Calculated properties

formula, symmetry, case, theory, remark, result, experiment
orthorhombic perovskite CaVO3, -, -, HSE06, -, theoretical band gap 1.7 eV, -
Zr5As2Te4, C2/m, -, r2SCAN+rVV10, -, formation energy -1.2 eV/atom, -
Ca3Zn2Ge3, Cmcm, -, r2SCAN, -, formation energy -0.6 eV/atom, -
LaRhTe, F-43m, -, the relaxation of a second structure type (r2SCAN), -, theoretical change of the functional's gap to the ZrBeSi-type form -0.92 eV; change of volume to the ZrBeSi-type form -3.6 %, -
AgAlSiO4, P63, -, PBE0, -, formation energy -2.4 eV/atom, -
Na3Sr3GaAs4, P63mc, -, r2SCAN, -, bulk modulus 36 GPa, -
ThNb2C2, C2/c, (100) facet, r2SCAN, -, surface energy 1.5 J/m2, -
Ti4VN4, I4/m, -, "PBEsol+DMFT at 600 K, paramagnetic", with its metals' d counts shifted unequally, "mass enhancement by DMFT 1.58; electronic heat capacity coefficient γ by DMFT, per formula unit 24.6 mJ/(mol K²)", -
double perovskite Ca2CoTeO6, -, -, r2SCAN+U, -, largest atomic moment 2.62 μB; magnetisation 0.00 T; lead of parallel spins over the best other order -7 meV per magnetic atom, "ordered moment = 2.37 μB (for Co, 2.2 K, neutron powder diffraction)"
6H-BaFeO3, P63/mmc, (10-13) surface, r2SCAN, -, surface energy 1.0 J/m2, -
Si3As4, P-43m, -, r2SCAN, -, shear modulus 46 GPa; Young's modulus 113 GPa, -
MgSiF6, R-3, -, the RPA on formation and cohesion (on r2SCAN's orbitals), -, formation energy by the RPA -3.57 eV per atom; cohesive energy by the RPA 4.84 eV per atom, -
CdAl4Sb4S, R3m, -, r2SCAN+rVV10, -, density 4.33 g/cm³; energy above competing phases 16 meV/atom; cohesive energy 3.42 eV/atom, -
Co5Al, P-62m, -, r2SCAN, -, formation energy -0.1 eV/atom, -
La4Os6O19, I23, -, PBEsol, -, bulk modulus 144 GPa, -
Rb2K4Co2O5, P42/mnm, -, r2SCAN+rVV10, -, largest atomic moment 2.23 μB; magnetisation 0.00 T; lead of parallel spins over the best other order -95 meV per magnetic atom, -
Sr2O(CN2), R-3m, -, r2SCAN, -, volume 17 Å³/atom, -
MgAs2O6, P-31m, -, HSE06, -, net magnetic moment 0.0 μB/atom, -
orthorhombic BeSiN2, Pna21, -, "diffusion Monte Carlo on cohesion (with LDA's fixed nodes, against r2SCAN)", -, correction by diffusion Monte Carlo to the cohesive energy -0.05 eV per atom, -
TiO(SO4), C2/c, (010) facet, r2SCAN, -, surface energy 0.6 J/m2, -
CuInSe2, Pna21, no spin, r2SCAN, -, density 5.68 g/cm³; cohesive energy 3.39 eV/atom, "CuInSe2 (I-42d): cohesive energy = 3.239 eV per atom (mass spectrometry); CuInSe2 (chalcopyrite, I-42d): density = 5.74 g/cm³"
Ga8BiAs7, F-43m, -, r2SCAN+rVV10, -, net magnetic moment 0.0 μB/atom, -
Sn5S6, P-1, -, HSE06, -, theoretical band gap 1.1 eV, -
ordered CuGaTe1.5Se0.5, C2, (30-1) facet, r2SCAN+rVV10, -, surface energy 0.6 J/m2, -